Calculated properties

Crystal & Space group & System & measured & Functional & Atomic volume [Å3/atom] \\
\hline
Ga$_{7}$N$_{2}$As$_{3}$Sb$_{2}$ & R3m & 0.5 GPa & - & DFT (r2SCAN) & 21 \\
TaWMo$_{2}$Co$_{12}$ & P$\bar{6}$m2 & +2% biaxial strain parallel to (0001) & - & EAM (force field) & 12 \\
BiInO$_{3}$ (bismuth indate) & Pna2$_{1}$ & - & volume 13.99 Å³/atom (diffraction) & PET-OMAD-S (machine-learned potential) & 14 \\
CrMnSb$_{2}$O$_{8}$ & Cmmm & - & - & DFT-PBEsol & 11 \\
Cs$_{5}$AgO$_{2}$Te & P4/mmm & - & - & DFT (r2SCAN) & 39 \\
CaIn$_{2}$O$_{4}$ (calcium indium oxide) & Fd$\bar{3}$m & - & - & MACE-MPA-0 (machine-learned potential) & 15 \\
ordered Ge$_{0.2}$Sn$_{0.8}$S$_{0.4}$Te$_{0.6}$ & I4/mmm & - & - & DFT-PBEsol & 27 \\
BaCaBiBr & R-3m & -3% uniaxial strain along [1-100] & - & DFT-PBEsol & 38 \\